Simulation summary

Calculations on MgO (space group P63/m) with r2SCAN meta-GGA (remark: without LO-TO splitting) yield a top optical phonon of 693 cm⁻¹. Measurements on MgO (rocksalt, Fm-3m) find a highest zone-centre phonon of 396 cm⁻¹ (single crystal, 300 K, infrared spectroscopic ellipsometry). Calculations on Ta6CN5 (space group P-31m) with DFT (PBEsol) yield a volume of 10.5 Å³ per atom. With PBEsol+SOC, we obtain for MnTaGaC (space group P-3m1) a net moment of 0.55 μB per atom. Calculations on K4CdBi2 (space group R-3m) with PBEsol+D3 yield a volume of 44.1 Å³ per atom. Calculations on CdInPSe (space group R3m) with DFT (PBEsol) (remark: doubtful: two programs disagree under PBEsol) yield a lattice thermal conductivity along the c axis at 300 K of 10.82 W/(m K). With HSE06 hybrid DFT, we obtain for TiSe (space group Pnma) a density of states within about 0.4 eV of the Fermi level of 0.370 states/eV per atom. Calculations on ordered In0.5Al0.5As0.25Sb0.75 (space group P-4m2) with DD-PBE0 yield a calculated band gap of 0.69 eV. With DFT (PBEsol), we obtain for ordered Ta0.5Nb0.5WMo4 (space group P-1) ((100)-plane biaxial strain: +2.4%, cell clamped out of plane) a density of states within about 0.4 eV of the Fermi level of 0.525 states/eV per atom, an energy relative to the unstrained cell of 33.07 meV/atom and a mean in-plane stress, positive in tension of 13.34 GPa.